Computed values

At the PBE+D3 level, ordered Sn0.5Ge0.5S2 (No. 10) shows a theoretical energy gap of 0.83 eV.
When bulk ZrO2 (P21/c) is measured, the band gap is 5.5 eV. According to HSE06 hybrid DFT, monoclinic zirconia (001) (No. 14) (5.3 Å thick layer) (remark: doubtful: the cells may differ in a second way, such as a distortion that only some of them made, so their differences needn't come from the stated change) has a theoretical energy gap of 5.47 eV.
At the HSE06@PBE level, ordered K1.5Na0.5SeO3 (No. 147) shows a theoretical energy gap of 5.74 eV.
According to DFT (PBEsol), ordered PbHf0.25Zr0.75O3 (No. 107) has a theoretical energy gap of 2.13 eV.
According to HSE06@PBE, the (001) surface of wulfenite (lead molybdate) (No. 88) (15.4 Å thick layer) has a theoretical energy gap of 4.14 eV.
In experiments on bulk CdS (greenockite, P63mc), the band gap is 2.4 eV. According to r2SCAN meta-GGA, the (11-20) surface of wurtzite CdS (P63mc) (12.6 Å film) has a theoretical energy gap of 2.09 eV.
At the PW91 level, rhombohedral K2Sn2O3 (R-3m) shows a theoretical energy gap of 1.08 eV.
At the PBE+D3(BJ) level, WHfMo2Se8 (No. 25) shows a theoretical energy gap of 0.00 eV.
According to HSE06@PBE, In2AlAs3 (No. 119) has a theoretical energy gap of 0.77 eV.
At the DFT (PBE) level, the (11-20) surface of YCd2 (P6/mmm) (9.9 Å film) shows a theoretical energy gap of 0.00 eV.
As measured, Al0.5In0.5N (alloy, wurtzite, P63mc) has an optical gap of 2.56 eV (film, sputtered on sapphire, degenerate n-type 10^20-10^21 cm-3, Burstein-Moss shifted). At the DFT (PBE) level, ordered Al0.5In0.5N (No. 160) shows a theoretical energy gap of 0.84 eV.
As measured, bulk RuAl (Pm-3m) has a band gap of 0 eV (metallic, no gap). At the DFT (PBE) level, the (110) surface of B2 RuAl (Pm-3m) (6.4 Å film) shows a theoretical energy gap of 0.00 eV.